Simulation summary

the scandium bismuth selenide Sc$_4$BiSe$_3$ (Pmmm, #47) was studied in PBEsol, where its electronic density of states near the Fermi level (within about 0.2 eV) equals 0.545 states/eV per atom.

Within r²SCAN, bridgmanite (MgSiO3) (Pnma) is found to have a Hill shear modulus of 178.3 GPa, a Young's modulus (Voigt–Reuss–Hill average) of 434.9 GPa, a Poisson's ratio (Voigt–Reuss–Hill average) of 0.220, a longitudinal sound speed in the polycrystalline material of 10.99 km s⁻¹ and a polycrystalline shear wave velocity of 6.586 km s⁻¹. Measurements on MgSiO3 (Pnma) find a shear modulus of 184.2 GPa (perovskite, 298 K, Voigt-Reuss-Hill average), a Poisson's ratio of 0.224 (300 K, isotropic average from Brillouin data of Yeganeh-Haeri), a longitudinal speed of sound of 10.94 km/s (perovskite, 298 K, isotropic average) and a transverse speed of sound of 6.69 km/s (bridgmanite). Measurements on MgSiO3 (phase not stated) find a Young's modulus of 90 GPa (ceramic).

PtTiNb2S8 (P3m1) was studied in HSE06+D3(BJ), where its electronic density of states near the Fermi level (within about 0.4 eV) equals 0.283 states/eV per atom.

the Co-Pd-Pt compound Co$_2$Pd$_2$Pt (I4mm, #107) (at the lattice parameters of Co$_2$Pd$_2$Ni) was studied in optPBE-vdW, where its electronic density of states near the Fermi level (within about 0.2 eV) equals 1.080 states/eV per atom, its spin polarization near the Fermi level equals -30.20 % and its largest on-site spin moment equals 1.738 μB.

Within SOGGA11, LaFeSnN (P4/nmm) (spins ferromagnetic) (remark: doubtful: it includes the strain energy of another functional's geometry) is found to have a heat of formation of -0.55 eV/atom.

Within PET-MAD-S 1.6 (machine-learned potential), GePb$_5$S$_3$Se$_3$ (P4/mmm, #123) is found to have an elastic stiffness c44 of 13.48 GPa, a Poisson's ratio (Voigt–Reuss–Hill average) of 0.293, a longitudinal sound speed in the polycrystalline material of 3.433 km s⁻¹, a polycrystalline shear wave velocity of 1.858 km s⁻¹ and a θ$_D$^el of 205.3 K.

Br$_5$ClCs$_2$Ti (I4mm, #107) was studied in OFR2 (remark: doubtful), where its average electron effective mass equals 2.05 mₑ.

the Al-Co compound AlCo (Pnma, #62) was studied in BEEF-vdW, where its electronic density of states near the Fermi level (within about 0.2 eV) equals 0.941 states/eV per atom.